Q: What does PBE give for Ge substituting for Si (next to 3 Co, 1 Ni and 6 Si) in CoNi2Si6 in P-3m1 (1 in 24)?
A: The density of electronic states g(E) within roughly 0.4 eV on either side of the Fermi level is 0.212 states/eV per atom.

Task: estimate the PBEsol result for neutral tellurium on the sulfur site in a sheet of Ga6Te3SeS2 (36-atom supercell) (remark: doubtful).
Answer: VBM depth below vacuum 5.27 eV

Task: estimate the HSEsol result for monoclinic In4GaAlAs6 in Cm.
Answer: theoretical E_gap 0.44 eV

Q: What does PET-OMat-S+D3(BJ) (machine-learned potential) give for AsI3 in R-3?
A: The atomic volume is 36.4 A^3/atom.
In the lab, it shows a volume of 40.19 Å³/atom (diffraction).

Task: estimate the PBEsol result for the (010) surface of WMo in Cmmm (6.7 Å film) (remark: doubtful).
Answer: density of electronic states g(E) within roughly 0.2 eV on either side of the Fermi level 0.881 states/eV per atom

Q: What does PW91 give for a neutral missing zinc atom in a sheet of zinc indium sulfide (28-atom supercell) (remark: doubtful)?
A: The work function φ is 6.86 eV.

Task: estimate the PBEsol result for sudburyite (palladium antimonide).
Answer: atomic volume 20.2 A^3/atom
In experiments on it, the volume is 20.10 Å³/atom (diffraction).

Task: estimate the PBE result for cubic Si3GeC4 in Pm-3m (remark: doubtful).
Answer: density of electronic states g(E) within roughly 0.4 eV on either side of the Fermi level 0.214 states/eV per atom